First-principles data

* strontium disilicide (P6_3/mmc): PET-OMat-S (machine-learned potential) lowest q = 0 optical phonon frequency ν_opt (minus sign if imaginary) 90.15 cm^-1
* AgAuRb2Te2 (C2/m): optB88-vdW enthalpy of formation -0.7 eV atom⁻¹
* InCuSb (Fmmm): PBEsol lowest q = 0 optical phonon frequency ν_opt (minus sign if imaginary) 59.37 cm^-1
* CuRh2Zr (P4/mmm): PET-OMat-S (machine-learned potential) K0 176 GPa
* SnIn2Rh2 (P-3m1), (0001)-plane biaxial strain: -3%: SevenNet-l3i5 (machine-learned potential) (remark: without LO-TO splitting) highest Γ-point phonon frequency 171 cm^-1
* Pd2Ta (Immm), (100)-plane biaxial strain: -1.5%: HSE06 atomic volume 15 Å^3/atom; vs observed: unstrained Pd2Ta (Immm): volume = 15.36 Å³/atom (diffraction)
* Sn2STeSe2 (Cm): optPBE-vdW (remark: doubtful) hole eff. mass (directional harmonic avg.) 1.459 m_e
* cuprous oxide (Pn-3m), [111] axis strained uniaxially by +0.75%: PET-OMAD-S (machine-learned potential) elastic strain energy 0.101 meV atom⁻¹, stress along the uniaxial loading direction (positive for tension) 0.288 GPa